Crystal; Symmetry; Case; Method; Result; experiment
La₄Zn₃O₉; C2/c; -; HSE06; theoretical direct band gap 4.46 eV; -
Zr₁₀Ga₃Sb₃(0001) surface; P6̄2m; -; r²SCAN; ΔE_ads of undissociated CO₂ at the r²SCAN level -3.47 eV; -
CaZn15Be16Se32; I-4; -; B3LYP; "theoretical band gap with SOC 3.54 eV; crystallographic density D_x 4.58 g cm⁻³; formation energy with respect to competing phases 37 meV per atom"; -
CoNi₃Si₄(012) surface; P2₁/m; no spin; r²SCAN; WF 4.6 eV; -
CoNi; R3̄m; -; r²SCAN; V/N 11 A^3/atom; -
Bi2Sn2S5; P-3m1; -; vdW-DF-cx; formation enthalpy -0.4 eV/atom; -
β-SiC; -; -; r²SCAN; formation enthalpy -0.3 eV/atom; formation enthalpy = -73.1 kJ/mol (give or take 0.033, at 298 K)
Y2FeCrO6; P21/c; -; r2SCAN+U; formation enthalpy -3.0 eV/atom; -
SrGeTeO6; P312; -; r²SCAN; bulk modulus B_0 112 GPa; -
Cs₄TlBi₃; Pmm2; -; r2SCAN+rVV10; formation enthalpy -0.5 eV/atom; -
FePd15Se32; P-1; -; r²SCAN; "crystallographic density D_x 6.92 g cm⁻³; formation energy with respect to competing phases 21 meV per atom; atomization energy per atom 3.37 eV/atom"; -
Ge₇Si; P4̄3m; -; r2SCAN+rVV10; "crystallographic density D_x 5.01 g cm⁻³; formation energy with respect to competing phases 4 meV per atom; atomization energy per atom 4.15 eV/atom"; -
Pd₂Pt₃; I4/mmm; -; r²SCAN; "largest atom-resolved magnetic moment 0.36 μ_B; saturation magnetisation μ_0M_s 0.25 T; magnitude of the spin polarisation P at the Fermi energy 29 %"; -
V₅Ga₂C₃; R3̄m; -; LDA; formation enthalpy -0.6 eV/atom; -
Bi₃AuSe₂; P3̄m1; -; r2SCAN+rVV10; "crystallographic density D_x 9.79 g cm⁻³; formation energy with respect to competing phases 43 meV per atom; atomization energy per atom 3.01 eV/atom; DOS at E_F 0.40 per eV per atom"; -
Li₂MgZnN₂; R3m; -; the study of doping limits (r2SCAN, against HSE06's band edges); "depth of the n-type pinning level below the bottom of the conduction band 1.10 eV; Fermi-level limit for hole doping, measured upward from the top of the valence band 0.62 eV"; -